DFT results

formula & space group & experimental value & method & result \\
\hline
Ga4Al2N5P & P3m1 & - & PET-MAD-S 1.6 (machine-learned potential) & Hill shear modulus 86.71 GPa; E$_{Hill}$ 221.5 GPa; elastic tensor component C$_{11}$ 281.0 GPa; elastic tensor component C$_{12}$ 115.6 GPa; elastic tensor component C$_{13}$ 91.68 GPa; elastic tensor component C$_{33}$ 333.1 GPa \\
W$_{2}$MoS$_{9}$ (tungsten molybdenum sulfide) & Cmmm & - & PET-MAD-S 1.6 (machine-learned potential) & Hill shear modulus 37.64 GPa; E$_{Hill}$ 97.39 GPa; highest phonon frequency at q = 0 for the cell used in the calculation 450.0 cm⁻¹ \\
HfSiSn$_{2}$O$_{8}$ & Immm & - & SevenNet-0 (machine-learned potential) & Hill shear modulus 87.42 GPa; E$_{Hill}$ 228.0 GPa; highest phonon frequency at q = 0 for the cell used in the calculation 798.5 cm⁻¹; energy of mixing ΔE$_{mix}$ (reference states: HfSnO$_{4}$ and SiSnO$_{4}$, both in space group Cmmm) 32.26 meV/atom; isotropic Poisson ratio (VRH) 0.304; aggregate compressional wave velocity V$_{P}$ 6.705 km/s \\
FeCoNi intermetallic & I4mm & FeCoNi (alloy, Fm-3m): shear modulus = 65 GPa (isotropic average from single-crystal sound velocities); FeCoNi (fcc, Fm-3m): Young's modulus = 162.3 GPa (tensile test) & MEAM (force field) & Hill shear modulus 70.22 GPa; E$_{Hill}$ 187.9 GPa; elastic tensor component C$_{11}$ 345.7 GPa; elastic tensor component C$_{12}$ 85.08 GPa; elastic tensor component C$_{13}$ 148.3 GPa; elastic tensor component C$_{33}$ 284.9 GPa \\
Ge2NPO & Cc & - & MACE-MPA-0 (machine-learned potential) & Hill shear modulus 31.24 GPa; E$_{Hill}$ 77.67 GPa; isotropic Poisson ratio (VRH) 0.243; aggregate compressional wave velocity V$_{P}$ 4.789 km/s; isotropic aggregate V$_{S}$ 2.789 km/s; θ$_{D}$^el 357.9 K \\
ScInGa$_{2}$O$_{6}$ (scandium indium gallium oxide) & P$\bar{3}$m1 & - & SevenNet-0 (machine-learned potential) & Hill shear modulus 70.43 GPa; E$_{Hill}$ 185.4 GPa; elastic tensor component C$_{11}$ 253.1 GPa; elastic tensor component C$_{12}$ 133.4 GPa; elastic tensor component C$_{13}$ 123.8 GPa; elastic tensor component C$_{33}$ 246.7 GPa \\
AgCuAu$_{2}$Sn$_{2}$ intermetallic & Immm & - & PET-MAD-S 1.6 (machine-learned potential) & Hill shear modulus 22.44 GPa; E$_{Hill}$ 62.08 GPa; isotropic Poisson ratio (VRH) 0.384; aggregate compressional wave velocity V$_{P}$ 3.212 km/s; isotropic aggregate V$_{S}$ 1.396 km/s; θ$_{D}$^el 175.0 K \\
SnZnSe$_{2}$ (tin zinc selenide) & R3m & - & SevenNet-l3i5+D3(BJ) (machine-learned potential) & Hill shear modulus 9.19 GPa; E$_{Hill}$ 25.05 GPa; elastic tensor component C$_{11}$ 58.40 GPa; elastic tensor component C$_{12}$ 27.04 GPa; elastic tensor component C$_{13}$ 21.53 GPa; elastic tensor component C$_{33}$ 32.69 GPa \\
Sc$_{3}$Al$_{2}$N$_{5}$ (scandium aluminum nitride) & Immm & - & PET-OMat-S (machine-learned potential) & Hill shear modulus 145.8 GPa; E$_{Hill}$ 355.2 GPa; highest phonon frequency at q = 0 for the cell used in the calculation 692.3 cm⁻¹; isotropic Poisson ratio (VRH) 0.218; aggregate compressional wave velocity V$_{P}$ 9.867 km/s; isotropic aggregate V$_{S}$ 5.926 km/s \\
Ga$_{8}$SSe$_{6}$Te & Cm & - & PET-OMat-S+D3(BJ) (machine-learned potential) & Hill shear modulus 18.28 GPa; E$_{Hill}$ 45.55 GPa; highest phonon frequency at q = 0 for the cell used in the calculation 306.9 cm⁻¹; energy of mixing ΔE$_{mix}$ (reference states: Ga$_{4}$TeSe$_{3}$ and Ga$_{4}$SSe$_{3}$, both in space group Cm) 3.381 meV/atom; isotropic Poisson ratio (VRH) 0.246 \\
InAl$_{2}$PAs$_{2}$ & Cm & - & PBEsol & Hill shear modulus 36.63 GPa; E$_{Hill}$ 93.73 GPa \\
Zn$_{2}$SiGeP$_{4}$ & I$\bar{4}$ & - & PET-OMat-S (machine-learned potential) & Hill shear modulus 53.65 GPa; E$_{Hill}$ 130.9 GPa; highest phonon frequency at q = 0 for the cell used in the calculation 454.5 cm⁻¹; energy of mixing ΔE$_{mix}$ (reference states: ZnGeP$_{2}$ and ZnSiP$_{2}$, both in space group I$\bar{4}$2d) 0.465 meV/atom; isotropic Poisson ratio (VRH) 0.220; aggregate compressional wave velocity V$_{P}$ 6.348 km/s \\
AlInGa2O6 & R3 & - & MACE-MPA-0 (machine-learned potential) & Hill shear modulus 84.92 GPa; E$_{Hill}$ 220.7 GPa; highest phonon frequency at q = 0 for the cell used in the calculation 650.2 cm⁻¹; energy of mixing ΔE$_{mix}$ (reference states: InGaO$_{3}$ and AlGaO$_{3}$, both in space group R32) 6.295 meV/atom; isotropic Poisson ratio (VRH) 0.300; aggregate compressional wave velocity V$_{P}$ 7.002 km/s \\
Mg$_{2}$SnSiO$_{6}$ & Cc & - & SevenNet-l3i5 (machine-learned potential) & Hill shear modulus 46.12 GPa; E$_{Hill}$ 113.5 GPa; highest phonon frequency at q = 0 for the cell used in the calculation 888.1 cm⁻¹; isotropic Poisson ratio (VRH) 0.230; aggregate compressional wave velocity V$_{P}$ 5.619 km/s; isotropic aggregate V$_{S}$ 3.327 km/s \\
Sr$_{4}$H$_{4}$BrCl$_{3}$ & I4mm & - & PBE & Hill shear modulus 20.66 GPa; E$_{Hill}$ 52.10 GPa; highest phonon frequency at q = 0 for the cell used in the calculation 940.6 cm⁻¹; energy of mixing ΔE$_{mix}$ (reference states: SrHBr and SrHCl, both in space group P4/nmm) 5.190 meV/atom; isotropic Poisson ratio (VRH) 0.261; aggregate compressional wave velocity V$_{P}$ 4.189 km/s \\
Al4As3PO16 & I-4 & - & MACE-MPA-0+D3(BJ) (machine-learned potential) & Hill shear modulus 18.53 GPa; E$_{Hill}$ 42.42 GPa; elastic tensor component C$_{11}$ 36.94 GPa; elastic tensor component C$_{12}$ 1.44 GPa; elastic tensor component C$_{13}$ 15.66 GPa; elastic tensor component C$_{33}$ 49.44 GPa \\
NbW$_{2}$Mo intermetallic & Imm2 & - & PET-OMAD-S (machine-learned potential) & Hill shear modulus 92.42 GPa; E$_{Hill}$ 246.8 GPa; isotropic Poisson ratio (VRH) 0.335; aggregate compressional wave velocity V$_{P}$ 5.083 km/s; isotropic aggregate V$_{S}$ 2.531 km/s; θ$_{D}$^el 335.4 K \\
In$_{2}$GaSb$_{3}$ (indium gallium antimonide) & P3m1 & - & AM05 & Hill shear modulus 23.64 GPa; E$_{Hill}$ 59.97 GPa; elastic tensor component C$_{11}$ 77.50 GPa; elastic tensor component C$_{12}$ 27.05 GPa; elastic tensor component C$_{13}$ 23.46 GPa; elastic tensor component C$_{33}$ 85.38 GPa \\
LaLuZr2O7 & Imma & - & r²SCAN+rVV10 & Hill shear modulus 93.38 GPa; E$_{Hill}$ 238.6 GPa; highest phonon frequency at q = 0 for the cell used in the calculation 778.8 cm⁻¹ \\
Ru$_{5}$Ni intermetallic & Pmn2$_{1}$ & - & PET-OMat-S (machine-learned potential) & Hill shear modulus 150.2 GPa; E$_{Hill}$ 382.1 GPa; isotropic Poisson ratio (VRH) 0.272; aggregate compressional wave velocity V$_{P}$ 6.405 km/s; isotropic aggregate V$_{S}$ 3.586 km/s; θ$_{D}$^el 500.8 K \\
Nb$_{6}$AlIn intermetallic & Pm$\bar{3}$ & - & MACE-MPA-0 (machine-learned potential) & Hill shear modulus 64.35 GPa; E$_{Hill}$ 164.2 GPa; highest phonon frequency at q = 0 for the cell used in the calculation 166.9 cm⁻¹; isotropic Poisson ratio (VRH) 0.276; aggregate compressional wave velocity V$_{P}$ 5.119 km/s; isotropic aggregate V$_{S}$ 2.849 km/s \\
Sn$_{3}$PbO$_{4}$ (tin lead oxide) & I4mm & - & PBE+D3(BJ) & Hill shear modulus 21.33 GPa; E$_{Hill}$ 54.26 GPa; energy of mixing ΔE$_{mix}$ (reference states: PbO and SnO, both in space group P4/nmm) -10.55 meV/atom \\
CdHg$_{5}$Se$_{3}$S$_{3}$ & Pm & - & Stillinger-Weber (force field) & Hill shear modulus 23.38 GPa; E$_{Hill}$ 61.94 GPa; highest phonon frequency at q = 0 for the cell used in the calculation 345.8 cm⁻¹; energy of mixing ΔE$_{mix}$ (reference states: CdHg$_{5}$S$_{6}$ and CdHg$_{5}$Se$_{6}$, both in space group Pm) 3.824 meV/atom \\
CdTe (cadmium telluride) & - & shear modulus = 14.2 GPa, Young's modulus = 37 GPa (zincblende), C11 = 53.51 GPa (zincblende, 298 K), C12 = 36.8 GPa (298 K), C44 = 20.18 GPa (single crystal, 300 K), Poisson's ratio = 0.41 (zincblende) & PET-MAD-S 1.6 (machine-learned potential) & Hill shear modulus 9.15 GPa; E$_{Hill}$ 25.36 GPa; elastic tensor component C$_{11}$ 43.36 GPa; elastic tensor component C$_{12}$ 33.72 GPa; elastic tensor component C$_{44}$ 14.03 GPa; isotropic Poisson ratio (VRH) 0.386 \\